First-principles data

intermetallic GaCu$_2$ (I4/mmm, tetragonal) / r2SCAN+rVV10 / mean atomic volume: 12 Å^3/atom
CaZrO3 (Cm), -1.6% biaxial strain in the (010) plane / rigid-ion Morse (force field) (remark: doubtful: it relaxed to a cell whose proportions differ from the given one's by over 8%) / mean atomic volume: 13 Å^3/atom; vs experiment: unstrained CaZrO3 (Pm-3m): volume 12.99 Å³/atom (diffraction)
Ag1 Br1 Cl1 Li1 (P3m1, trigonal), biaxially strained by +2% in the (10$\bar{1}$0) plane / GGA-PBE / mean atomic volume: 27 Å^3/atom
TiMoS2Te2 (P-6m2), +1% biaxial strain in the (0001) plane / LDA / mean atomic volume: 21 Å^3/atom
Ge2 Pb1 Si1 (P3m1, trigonal), -1.6% strain applied along the [1$\bar{1}$00] axis / MACE-MPA-0 (machine-learned potential) / mean atomic volume: 26 Å^3/atom
BaMnF4 (Cmc21), spins alternating (001) planes / r²SCAN / mean atomic volume: 16 Å^3/atom; vs experiment: BaMnF4 (Cmc21): volume 16.13 Å³/atom (296 K, diffraction)
MnPtO3 (R3c) / PET-OMat-S (machine-learned potential) / mean atomic volume: 12 Å^3/atom
PdAgAl4 (R-3m), at 7.5 GPa / PET-MAD-S 1.6 (machine-learned potential) / mean atomic volume: 17 Å^3/atom
niobium zirconium titanium oxide (NbZrTi$_2$O$_8$) (Imm2, orthorhombic) / SevenNet-0 (machine-learned potential) / mean atomic volume: 12 Å^3/atom
Cd1 N2 Si1 (R3m, rhombohedral) / r²SCAN / mean atomic volume: 12 Å^3/atom
C1 Ge1 Si2 (P1, triclinic) / r²SCAN / mean atomic volume: 15 Å^3/atom
B1 Ca3 N3 (P4/mmm, tetragonal), +1.5% strain applied along the [100] axis / PET-OMat-S (machine-learned potential) / mean atomic volume: 15 Å^3/atom; vs experiment: unstrained B1 Ca3 N3 (P4/mmm): volume 14.78 Å³/atom (diffraction)
intermetallic W$_3$Mo$_2$ (C2/m, monoclinic), biaxially strained by -1.6% in the (001) plane / r²SCAN / mean atomic volume: 16 Å^3/atom
vanadium pentoxide (I4/mmm, tetragonal), P = 5 GPa / r²SCAN / mean atomic volume: 15 Å^3/atom; vs experiment: V2O5 (Pmmn) at ambient pressure: volume 12.80 Å³/atom (292 K, diffraction)
cadmium metastannate (R32, rhombohedral), biaxially strained by -0.8% in the (11$\bar{2}$0) plane / CHGNet 0.3.0 (machine-learned potential) / mean atomic volume: 13 Å^3/atom
titanium platinum silicide (TiPtSi$_2$) (Pmn2$_1$, orthorhombic), biaxially strained by +3% in the (001) plane / PET-MAD-S 1.6 (machine-learned potential) / mean atomic volume: 16 Å^3/atom